Calculated properties

* Ge1 Mn1 Sr1 (P4/nmm, #129), -1% uniaxial strain along [001]: WC density of states within about 0.2 eV of the Fermi level 0.681 states/eV per atom, spin polarisation near the Fermi level -29.25 %, largest spin moment on one atom 2.208 μB; vs lab value: unstrained Ge1 Mn1 Sr1 (P4/nmm): ordered moment = 3.29 μB (for Mn, at a low temperature, by neutron diffraction)
* Mo3AlNi2 (P3m1): PBEsol+SOC density of states within about 0.2 eV of the Fermi level 0.977 states/eV per atom
* cubic perovskite SrFeO3 (Pm-3m), +4.5% uniaxial strain along [001], other dimensions held: PBEsol density of states within about 0.2 eV of the Fermi level 0.225 states/eV per atom, spin polarisation near the Fermi level -27.58 %, largest spin moment on one atom 2.750 μB, energy relative to the unstrained cell 18.35 meV/atom, uniaxial stress, positive in tension 11.07 GPa; vs lab value: unstrained SrFeO3 (cubic perovskite, Pm-3m): ordered moment = 2.7 μB (for Fe, spiral order, near-stoichiometric oxygen)
* Ti3InN (Pmmm): WC density of states within about 0.2 eV of the Fermi level 0.750 states/eV per atom
* Mg1 Pt2 Ti1 (P4/mmm, #123): HISS density of states within about 0.2 eV of the Fermi level 0.308 states/eV per atom, spin polarisation near the Fermi level 4.39 %, largest spin moment on one atom 0.806 μB
* Mo3 S4 Se2 (Cm, #8): r²SCAN+rVV10 density of states within about 0.2 eV of the Fermi level 0.390 states/eV per atom
* Al2 Ni1 Rh1 (Cmmm, #65): HSE06 (remark: doubtful: it relaxed to a cell whose proportions differ from the given one's by over 8%) density of states within about 0.2 eV of the Fermi level 0.279 states/eV per atom, mean Fermi velocity 8.146 10⁵ m/s
* Ga2 N1 P1 (P4/mmm, #123), +1.2% biaxial strain in the (001) plane: LAK density of states within about 0.2 eV of the Fermi level 0.430 states/eV per atom, mean Fermi velocity 4.747 10⁵ m/s, energy relative to the unstrained cell 3.194 meV/atom, mean in-plane stress, positive in tension 2.900 GPa
* Al2 W1 (Cmcm, #63), at 1.5 GPa: r²SCAN+rVV10+SOC density of states within about 0.2 eV of the Fermi level 0.244 states/eV per atom
* Ca1 Cu1 Si3 (I4mm, #107): optB86b-vdW density of states within about 0.2 eV of the Fermi level 0.207 states/eV per atom
* C49 zirconium disilicide, +3% uniaxial strain along [100], other dimensions held: HSE06 density of states within about 0.2 eV of the Fermi level 0.264 states/eV per atom, energy relative to the unstrained cell 11.50 meV/atom, uniaxial stress, positive in tension 6.953 GPa
* rutile iridium oxide, -2.4% biaxial strain in the (110) plane: HSE06 density of states within about 0.2 eV of the Fermi level 0.352 states/eV per atom
* Hf2Co3Al (Cmmm): r²SCAN density of states within about 0.2 eV of the Fermi level 0.320 states/eV per atom, spin polarisation near the Fermi level 81.27 %, largest spin moment on one atom 1.158 μB
* C1 N1 V1 W1 (P3m1, #156), +0.8% uniaxial strain along [11-20]: vdW-DF-cx density of states within about 0.2 eV of the Fermi level 0.224 states/eV per atom, mean Fermi velocity 2.692 10⁵ m/s, energy relative to the unstrained cell 1.056 meV/atom, uniaxial stress, positive in tension 4.592 GPa
* CoAlGe (P4/nmm), +2% biaxial strain in the (110) plane: r²SCAN density of states within about 0.2 eV of the Fermi level 0.344 states/eV per atom, spin polarisation near the Fermi level 19.21 %, largest spin moment on one atom 0.678 μB, energy relative to the unstrained cell 9.955 meV/atom, mean in-plane stress, positive in tension 5.432 GPa
* Hf2Ta2CN2 (Imm2): PBEsol density of states within about 0.2 eV of the Fermi level 0.364 states/eV per atom, shear modulus (Hill average) 149.3 GPa, Young's modulus (Hill average) 377.4 GPa, Poisson's ratio (Hill average) 0.264, longitudinal speed of sound in a polycrystal 5.686 km/s, transverse speed of sound in a polycrystal 3.222 km/s
* Mo1 Pt2 W1 (P4/mmm, #123): r²SCAN density of states within about 0.2 eV of the Fermi level 0.784 states/eV per atom, mean Fermi velocity 4.332 10⁵ m/s, shear modulus (Hill average) 152.7 GPa, Young's modulus (Hill average) 392.5 GPa, elastic constant C11 622.1 GPa, elastic constant C12 81.05 GPa
* Ir1 O3 Sr2 (Immm, #71), on the lattice of Ba2IrO3: PBEsol density of states within about 0.2 eV of the Fermi level 0.251 states/eV per atom
* Ag1 Lu2 Mg1 (Fm$\bar{3}$m, #225): PBEsol density of states within about 0.2 eV of the Fermi level 0.827 states/eV per atom, mean Fermi velocity 3.808 10⁵ m/s, shear modulus (Hill average) 25.51 GPa, Young's modulus (Hill average) 67.37 GPa, elastic constant C11 80.30 GPa, elastic constant C12 53.65 GPa
* Co3Al2Ge2 (Immm): r²SCAN density of states within about 0.2 eV of the Fermi level 0.413 states/eV per atom
* Pt1 Rh1 Zr1 (P6$_{3}$/mmc, #194), on the lattice of TiRhPt: HSE12s density of states within about 0.2 eV of the Fermi level 0.408 states/eV per atom
* Cu1 Ru1 Zn1 (P4/nmm, #129), on the lattice of RuCuAl: HSE06 density of states within about 0.2 eV of the Fermi level 0.207 states/eV per atom
* C1 Ge1 Si2 (Pmm2, #25), -0.75% uniaxial strain along [010]: vdW-DF density of states within about 0.2 eV of the Fermi level 0.063 states/eV per atom, energy relative to the unstrained cell 0.462 meV/atom, uniaxial stress, positive in tension -1.333 GPa
* Al1 In3 N1 Sb3 (Amm2, #38), +4.5% shear strain between [010] and [001]: HSE06 density of states within about 0.2 eV of the Fermi level 0.158 states/eV per atom, energy relative to the unstrained cell 5.405 meV/atom, shear stress 1.314 GPa
* Co1 Ru1 Ta6 (Pm$\bar{3}$, #200): optB86b-vdW density of states within about 0.2 eV of the Fermi level 0.705 states/eV per atom
* C1 Hf2 N2 Zr1 (I4/mmm, #139): optB88-vdW density of states within about 0.2 eV of the Fermi level 0.238 states/eV per atom
* Co3 Ga1 Sc2 (R$\bar{3}$m, #166), at 5 GPa: rVV10 density of states within about 0.2 eV of the Fermi level 1.213 states/eV per atom
* V4Ta (R-3m): MS-PBEl density of states within about 0.2 eV of the Fermi level 1.656 states/eV per atom
* Cd2 Cu2 Hg1 S5 (R3m, #160): PBEsol density of states within about 0.2 eV of the Fermi level 0.516 states/eV per atom
* Co1 Sc3 (P6$_{3}$/mmc, #194), on the lattice of Sc3Sn: PBEsol+SOC (remark: doubtful: the cells may be in different spin or electronic states, so their differences needn't come from the stated change) density of states within about 0.2 eV of the Fermi level 1.727 states/eV per atom
* N4 Nb1 Zr3 (Pm$\bar{3}$m, #221), on the lattice of Ti3NbN4: vdW-DF-cx density of states within about 0.2 eV of the Fermi level 0.322 states/eV per atom
* IrAgZn4Si2 (P-6m2): PBEsol density of states within about 0.2 eV of the Fermi level 0.294 states/eV per atom